| Compound | Symmetry | Method | Result | measured |
|---|---|---|---|---|
| Ti<sub>2</sub>TcIr (210) surface | Fm-3m, No. 225 | r2SCAN+rVV10 | work function φ 4.14 eV | - |
| La<sub>4</sub>Ti<sub>3</sub>O<sub>12</sub> | R-3, No. 148 | r2SCAN | volume per atom 12.3 Å³/atom | volume = 12.33 Å³/atom (diffraction) |